| compound | space group | system | method | remark | theoretical lowest direct bandgap [eV] | expt. |
|---|---|---|---|---|---|---|
| Rb₂CuVS₄ | Fddd, no. 70 | - | r2SCAN0 | - | 3.52 | - |
| zinc diarsenide (ZnAs₂) | P2₁/c, no. 14 | - | RPBE | - | 0.28 | band gap = 0.98 eV (300 K, exciton line in transmission plus binding energy) |
| antimony selenide iodide (SbSeI) | Pnma, no. 62 | - | optB86b-vdW | - | 1.32 | - |
| tetragonal CsAuCl3 perovskite | I4/mmm | on the r2SCAN+rVV10 structure | DD-r2SCANH with spin-orbit coupling | - | 0.97 | - |
| CsCl-type caesium auride | Pm-3m, no. 221 | - | vdW-DF2 | - | 2.02 | - |
| matlockite-type strontium fluoride chloride | P4/nmm, no. 129 | - | optB86b-vdW | - | 5.88 | - |
| benitoite (BaTiSi₃O₉) | - | - | HSE06 | - | 5.10 | - |
| delafossite LaCuO₂ | R-3m, no. 166 | - | RPBE | - | 2.61 | - |
| antimony(III) fluoride (SbF₃) | Ama2, no. 40 | - | PBE0 | - | 6.94 | - |
| löllingite-type ruthenium diarsenide | - | - | r2SCANh | - | 1.51 | - |
| KYbW (KYbW₂O₈) | C2/c, no. 15 | - | r2SCANh | - | 3.31 | - |
| wurtz-stannite AgCd₂GaS₄ | - | geometry: r2SCAN | HISS | - | 2.72 | optical gap = 2.15 eV (orthorhombic, 300 K) |
| CsAg₅Te₃ | P4₂/mnm, no. 136 | at the r2SCAN+rVV10 geometry | DD-r2SCANH | - | 0.64 | - |
| chalcopyrite-type zinc tin antimonide | - | - | PBE0 | - | 1.04 | band gap = 0.4 eV (chalcopyrite, 298 K) |
| δ-CsPbI3 | Pnma | on the r2SCAN+rVV10 structure | LC-ωPBE | - | 7.65 | - |
| TbIG (TbIG) | - | - | r2SCAN+D4 | 4f levels left out | 1.61 | - |
| ceria (cerium(IV) oxide) | - | geometry: r2SCAN | CAM-B3LYP | - | 6.81 | smallest direct gap = 3.37 eV (fluorite, powder, diffuse reflectance) |
| Tl₂SnS₃ | C2/m, no. 12 | at the r2SCAN+rVV10 geometry | B3LYP | - | 1.89 | band gap = 1.44 eV (monoclinic) |
| cubic dimagnesium stannide | - | - | HSE06 | - | 2.05 | smallest direct gap = 1.2 eV |
| CdSb-type zinc monoantimonide | - | - | OFR2 | - | 0.57 | - |
| Mg₃Al₂Si₃O₁₂ garnet | - | geometry: r2SCAN | HSE06 | - | 7.11 | band gap = 8.7 eV (pyrope, 300 K, normal-incidence specular reflectance) |
| tetragonal spinel lithium zinc niobate | P4₃22, no. 95 | - | revPBE+D3 | - | 3.10 | - |
| potassium vanadium trioxide (KVO₃) | Pbcm, no. 57 | - | r2SCAN+rVV10 | - | 3.44 | band gap = 3.1 eV (powder, 295 K, diffuse reflectance) |
| Ba2ZnWO6 | Fm-3m | on the r2SCAN structure | G₀W₀@r2SCAN | - | 4.93 | - |
| Ba₂In₂Se₅ | Pbca, no. 61 | at the r2SCAN+rVV10 geometry | r2SCAN0 | - | 3.31 | - |
| gallium(III) chloride (GaCl₃) | C2/m, no. 12 | - | revPBE+D3 | - | 4.12 | - |
| half-Heusler YNiSb | - | - | rev-vdW-DF2 | - | 1.17 | - |
| BeAl2O4 | Pnma | on the r2SCAN structure | an optimally tuned hybrid | - | 10.15 | band gap = 9.0 eV (chrysoberyl, single crystal) |
| antifluorite dimagnesium plumbide | - | - | r2SCAN+D3 | - | 0.78 | - |
| PrLuSe₃ | Cmcm, no. 63 | - | r2SCANh | 4f levels left out | 1.72 | - |
| cerous oxide (Ce₂O₃) | P-3m1, no. 164 | - | r2SCAN0 | - | 4.11 | band gap = 2.4 eV |
| cubic ruthenium diselenide | - | - | r2SCAN0 | - | 2.57 | - |